When Fe2IrNi (P2/m) is calculated with SCAN (remark: not the ground state), the magnetic moment per atom is 1.6 Bohr magnetons per atom. When MgNiFe4O8 (R3m) (+3.38% shear strain between [11-20] and [0001]) is calculated with WC, the magnetic moment per atom is 0.8 Bohr magnetons per atom. Experiment gives MgNiFe4O8 (alloy, Fd-3m) a saturation moment per atom of 0.2132 μB (nanostructure, 5 K, SQUID saturation magnetization). We ran r²SCAN on FeCo6Pt7 (P4/mmm) and found that its magnetic moment per atom is 1.3 Bohr magnetons per atom. When rutile-type chromium dioxide is calculated with rSCAN, the magnetic moment per atom is 0.7 Bohr magnetons per atom. In experiments on it, the saturation moment per atom is 0.667 μB (0 K). We ran LDA (VWN) on Co3Pd (Imm2) (spins ferromagnetic) and found that its magnetic moment per atom is 1.4 Bohr magnetons per atom. We ran PBE on VTiO4 (Cmmm) (on the lattice of ZrTiO4) and found that its magnetic moment per atom is 0.2 Bohr magnetons per atom. We ran r2SCAN+rVV10 on Bi2FeAlO6 (Pmm2) (+1% biaxial strain in the (001) plane) (remark: not the ground state) and found that its magnetic moment per atom is 0.5 Bohr magnetons per atom. We ran LDA (VWN) on Ru3Si (Fm-3m) and found that its magnetic moment per atom is 0.3 Bohr magnetons per atom. When Rb2K4Cr2O7 (P21/c) is calculated with PBE+U, the magnetic moment per atom is 0.0 Bohr magnetons per atom. When CoPt2NiV4 (Pm) is calculated with LDA, the magnetic moment per atom is 0.0 Bohr magnetons per atom. We ran revPBE on half-Heusler IrMnSb (+2.4% uniaxial strain along [001]) and found that its magnetic moment per atom is 1.0 Bohr magnetons per atom. When unstrained IrMnSb (C1_b half-Heusler, F-43m) is measured, the saturation moment per atom is 1.27 μB. We ran r²SCAN on MnNi3Al2 (P4/mmm) (-1.5% uniaxial strain along [100]) and found that its magnetic moment per atom is 0.8 Bohr magnetons per atom. When WVS3Se (P3m1) (on the lattice of WMoS3Se) is calculated with LDA, the magnetic moment per atom is 0.1 Bohr magnetons per atom. When Eu12Fe6Au (Im-3) is calculated with PBE+U, the magnetic moment per atom is 3.9 Bohr magnetons per atom. We ran PBE on Sr2ZrVO6 (P4/mmm) and found that its magnetic moment per atom is 0.1 Bohr magnetons per atom. When a 2D sheet of VPtS2Se2 is calculated with PBE, the magnetic moment per atom is 0.2 Bohr magnetons per atom. When Ir2MnF12 (I-42d) is calculated with PBE+U, the magnetic moment per atom is 0.1 Bohr magnetons per atom. When RuNbO4 (Cmmm) is calculated with PBE, the magnetic moment per atom is 0.2 Bohr magnetons per atom. When rutile cobalt(II) fluoride is calculated with r²SCAN, the magnetic moment per atom is 0.0 Bohr magnetons per atom. When RuCrCoSi (F-43m) is calculated with PBEsol, the magnetic moment per atom is 0.8 Bohr magnetons per atom. We ran PBE on MoMnP2 (P-3m1) and found that its magnetic moment per atom is 0.4 Bohr magnetons per atom. We ran PBE on perovskite europium titanate (Pm-3m) and found that its magnetic moment per atom is 1.4 Bohr magnetons per atom. Experimentally, EuTiO3 (perovskite, slightly tetragonal at low temperature, I4/mcm) has a saturation moment per atom of 1.346 μB (powder, SQUID magnetometry). We ran r²SCAN on Rb2CdCoF6 (Cmmm) and found that its magnetic moment per atom is 0.3 Bohr magnetons per atom. We ran r²SCAN on KFeV2O6 (P4mm) and found that its magnetic moment per atom is 0.0 Bohr magnetons per atom.